Simulation summary

In6TeSSe4, sheet by PBE+D3(BJ) (remark: doubtful: a label or description may not fit the structure that was computed) → formation energy -0.4 eV per atom
PtPdGeSi (#6) by GGA-PBE → formation energy -0.5 eV per atom
CoCr2P3 (#6) by GGA-PBE → formation energy -0.6 eV per atom
GeSc2S4 (#119) by GGA-PBEsol → formation energy -1.4 eV per atom
WMoTe4 (P3m1) by r2SCAN+rVV10 (remark: doubtful: it includes the strain energy of another functional's geometry) → formation energy -0.2 eV per atom
Sn3Ag12Sb (#25) by r²SCAN → formation energy 0.0 eV per atom
SbNbF8 (#12) by GGA-PBE (remark: doubtful: it includes the strain energy of another functional's geometry) → formation energy -2.6 eV per atom
Ti3Nb3C4Si2 (P3m1) by r²SCAN (remark: doubtful: it includes the strain energy of another functional's geometry) → formation energy -0.8 eV per atom
CuAl2-type NiTa2 by GGA-PBEsol (remark: doubtful: it includes the strain energy of another functional's geometry) → formation energy -0.3 eV per atom
Mo2Sn3S10 (C2/m) by rev-vdW-DF2 → formation energy -0.6 eV per atom
TaZrCSi (#160) by revPBE (remark: doubtful: it includes the strain energy of another functional's geometry) → formation energy -0.6 eV per atom
IrNi5MoW (#38) by r²SCAN → formation energy -0.1 eV per atom
Ti5ZrN4O6 (#8) by GGA-PBEsol (remark: doubtful: it includes the strain energy of another functional's geometry) → formation energy -2.5 eV per atom
SnTiTe4 (#156) by PBE+D3(BJ) → formation energy -0.3 eV per atom
GeS (F-43m) by PET-OMAD-S (machine-learned potential) (remark: doubtful: it includes the strain energy of another functional's geometry) → formation energy 0.1 eV per atom; vs experiment: GeS (Pnma): formation enthalpy -69 kJ/mol (298 K)
InAuO2 (#194) by GGA-PBEsol → formation energy -1.0 eV per atom
Ba3Cr8Bi4 (P63mc) by GGA-PBE → formation energy 0.1 eV per atom
WNbCo6 (P4/mmm) by GGA-PBEsol → formation energy -0.2 eV per atom
Ti6C5N (#164) by r²SCAN → formation energy -1.2 eV per atom
BaZn2F6 (P-3m1) by PET-MAD-S 1.6+D3(BJ) (machine-learned potential) → formation energy -3.0 eV per atom
ZrTiO4 (#115) by GGA-PBE → formation energy -3.1 eV per atom; vs experiment: ZrTiO4 (alloy, Pbcn): formation enthalpy -2024 kJ/mol (298.15 K, oxide-melt solution calorimetry)
SnNa2As2 (#72) by SCAN (remark: doubtful: it includes the strain energy of another functional's geometry) → formation energy -0.4 eV per atom
CdPbS2 (#160) by PET-MAD-S 1.6 (machine-learned potential) → formation energy -0.6 eV per atom
VTiGe2 (#166) by PET-MAD-S 1.6 (machine-learned potential) → formation energy -0.2 eV per atom
Zn2CdSSe2 (#156) by r²SCAN → formation energy -0.8 eV per atom
1T-ZrSe2 by PBE+D3(BJ) → formation energy -1.3 eV per atom
NbBiCs4Br12 (#166) by r²SCAN → formation energy -1.6 eV per atom
Fe2PAs (#187) by GGA-PBE → formation energy -0.3 eV per atom
WSeTe (#187) by DFT-LDA (remark: doubtful: it includes the strain energy of another functional's geometry) → formation energy -0.3 eV per atom
TiZr2N3 (#71) by optB88-vdW (remark: doubtful: it includes the strain energy of another functional's geometry) → formation energy -1.9 eV per atom
MgLu2O4 (I4/mmm) by SevenNet-0 (machine-learned potential) → formation energy -3.1 eV per atom
SnHfSr2O6 (#123) by GGA-PBEsol → formation energy -2.8 eV per atom